DFT results

RuO2 (P42/mnm), +0.5% uniaxial strain along [001] by LDA => calculated energy gap 0.0 eV [lab value: unstrained RuO2 (rutile, P42/mnm): band gap 0 eV (metallic, no gap)]
perovskite CsCdF3 by r2SCAN => calculated energy gap 4.1 eV
zinc-blende ZnO, +2.25% biaxial strain in the (001) plane by GW (G₀W₀@PBE) => calculated energy gap 1.7 eV [lab value: unstrained ZnO (zinc blende, F-43m): band gap 3.27 eV]
hcp Zn (P6<sub>3</sub>/mmc, No. 194), at 10 GPa by r2SCAN => calculated energy gap 0.0 eV [lab value: Zn (P63/mmc) at ambient pressure: band gap 0 eV (a metal, no gap)]
vacancy-ordered double perovskite Cs2TeBr6 (Fm-3m) by PBEsol => calculated energy gap 1.9 eV [lab value: optical gap 1.9 eV (powder, absorption edge)]
AlBN<sub>2</sub> (P-4m2, No. 115), +1.5% biaxial strain in the (001) plane by GW (G₀W₀@PBE) => calculated energy gap 4.4 eV
wurtzite AlN (P63mc) by GLLB-SC => calculated energy gap 6.4 eV [lab value: band gap 6.2 eV (wurtzite, 300 K, direct)]
SbI (P6<sub>3</sub>/mmc, No. 194) by r2SCAN => calculated energy gap 0.0 eV